DFT results

PtMo (P-3m1, #164) / TPSS / average DOS within approximately ±0.2 eV of the Fermi level: 1.060 states/eV per atom
ZnHgS2 (P3m1, #156), ε_[0001] = -1.6%, uniaxial / DFT-PBEsol / calculated bandgap energy: 0.32 eV
PbZrPBr, sheet, in-plane strain: +1.6%, biaxial / DFT-PBEsol / average DOS within approximately ±0.2 eV of the Fermi level: 0.422 states/eV per atom / energy relative to the unstrained structure: 3.315 meV/atom / average in-plane stress (tensile positive): 1.344 N/m
ZnCdSeTe (P3m1, #156), (10-10) in-plane biaxial strain of -1.5% / hybrid DFT (HSE06) / calculated bandgap energy: 1.57 eV
AlGa3As4 (P-4m2, #115), (001) in-plane biaxial strain of +1% / r²SCAN+D3(BJ) (remark: without LO-TO splitting) / maximum zone-center phonon frequency (no LO-TO splitting): 383 cm^-1
Mn6AlSi (Pm-3) / DFT (r2SCAN) (remark: doubtful: it includes the strain energy of another functional's geometry) / formation energy per atom: 0.07 eV/atom
Al3Ga2In3N8 (Pm, #6) / DFT-PBEsol / CBM effective mass: 0.17 m0
PtTiSi (Pnma, #62), (001)-plane biaxial strain: -4.5%, cell clamped out of plane / PET-MAD-S 1.6 (machine-learned potential) / energy relative to the unstrained structure: 83.44 meV/atom / average in-plane stress (tensile positive): -22.48 GPa
SnBr4 (tin(IV) bromide) (P2_1/c, #14), +0.75% shear deformation between [010] and [001] / HSE06@PBE / calculated bandgap energy: 3.69 eV
ψ-In2Au3, ε_[11-20] = -1%, uniaxial / DFT-PBE / mean transverse normal strain: 0.539 %
AlPN2 (Pmma, #51) / SevenNet-l3i5 (machine-learned potential) (remark: doubtful: it includes the strain energy of another functional's geometry) / formation energy per atom: -0.12 eV/atom
WMoSe4 (P21/m), +2.4% uniaxial strain along [100] / PBE+D3(BJ) / average volume per atom: 20.5 Å3/atom
SnZn2GeO6 (R3, #146) / SevenNet-0 (machine-learned potential) (remark: without LO-TO splitting) / maximum zone-center phonon frequency (no LO-TO splitting): 680 cm^-1
alpha-lithium metaborate, ε_[001] = -2.25%, uniaxial / DFT-PBEsol / average volume per atom: 9.1 Å3/atom; vs experiment: unstrained LiBO2 (P21/c): volume = 9.26 Å³/atom (diffraction)
VZrHf2O8 (Cmmm, #65) / HSEsol / largest local magnetic moment (spin contribution): 0.984 μ_B
CoAl (cobalt aluminide) (Pmm2, #25), [001] axis strained by -2.25%, remaining dimensions unchanged / DFT-PBE / net magnetization: 0.39 μB per atom
face-centered cubic copper / DFT-PBE / elastic stiffness c44: 77.44 GPa; vs experiment: C44 = 75.4 GPa (single crystal, 298 K, adiabatic)
Nb3Ta3Si2 (R32, #155) / DFT-PBEsol / lattice parameter a: 7.166 Å / c-axis length: 8.775 Å / ρ_calc: 11.21 g/cm^3 / nearest-neighbor distance averaged over all atoms: 2.608 Å
2H-aluminum phosphide, (0001) in-plane biaxial strain of -1% / revPBE+D3(BJ) / frequency of the lowest Γ-point optical mode (negative values denote imaginary frequencies): 93.53 cm^-1 / average ε∞: 8.067; vs experiment: unstrained AlP (zinc-blende, F-43m): electronic permittivity = 7.5
ZnCd3Se4 (Pm, #6) / DFT (r2SCAN) / lattice parameter a: 6.964 Å / lattice parameter b: 4.239 Å / c-axis length: 7.389 Å / ρ_calc: 5.469 g/cm^3 / nearest-neighbor distance averaged over all atoms: 2.557 Å / interaxial angle β in the conventional cell: 90.07 °
Ga2Co6Mn3Ge (P-3m1, #164), ε_[11-20] = -4.5%, uniaxial / MACE-MPA-0 (machine-learned potential) / average volume per atom: 11.7 Å3/atom
Pb2V2O7 (lead pyrovanadate) (Imma, #74) / PBE+U / net magnetization: 0.00 μB per atom
27R-silicon carbide, (0001) in-plane biaxial strain of +1% / Tersoff (force field) / energy relative to the unstrained structure: 3.565 meV/atom / average in-plane stress (tensile positive): 5.740 GPa
wurtzite AlSb (P63mc) / DFT-PBEsol (remark: without LO-TO splitting) / maximum zone-center phonon frequency (no LO-TO splitting): 319 cm^-1; vs experiment: AlSb (F-43m): highest zone-centre phonon = 319 cm⁻¹ (infrared reststrahlen reflectivity)
W6Nb (C2/m, #12), (001) in-plane biaxial strain of +3% / DFT-PBE / lattice parameter a: 18.97 Å / lattice parameter b: 4.658 Å / c-axis length: 2.706 Å / ρ_calc: 16.71 g/cm^3 / nearest-neighbor distance averaged over all atoms: 2.706 Å / distance from niobium to the closest atom in its first coordination shell: 2.706 Å
villiaumite (sodium fluoride), (001) in-plane biaxial strain of +2% / DFT (r2SCAN) / average volume per atom: 12.3 Å3/atom; vs experiment: unstrained NaF (Fm-3m): volume = 12.49 Å³/atom (341 K, diffraction)
BiCd2 (Fd-3m, #227) / DFT-PBE / ρ_calc: 9.211 g/cm^3 / nearest-neighbor distance averaged over all atoms: 3.198 Å / lattice parameter a: 8.553 Å / mean distance d_avg of the 6 nearest atoms from the Cd site: 3.024 Å
InGa2Al3As6 (Pm) / revTPSS / calculated minimum vertical band gap: 1.067 eV
GaMn3 (Pm, #6) / DFT-PBEsol / lattice parameter a: 4.954 Å / lattice parameter b: 4.136 Å / c-axis length: 5.198 Å / ρ_calc: 8.315 g/cm^3 / nearest-neighbor distance averaged over all atoms: 2.436 Å / interaxial angle β in the conventional cell: 118.4 °; vs experiment: GaMn3 (tetragonal, I4/mmm): density = 7184 kg/m³ (300 K, from X-ray cell)
chalcopyrite SnMgAs2 (I-42d, #122) / DFT-PBEsol / calculated minimum vertical band gap: 0.473 eV
GaTlY2O6 (R3, #146) / mBJ / calculated bandgap energy: 2.84 eV
TaCsS3 (P6_3mc, #186), (0001) in-plane biaxial strain of +2% / PET-OMat-S (machine-learned potential) / energy relative to the unstrained structure: 1.937 meV/atom / average in-plane stress (tensile positive): 0.488 GPa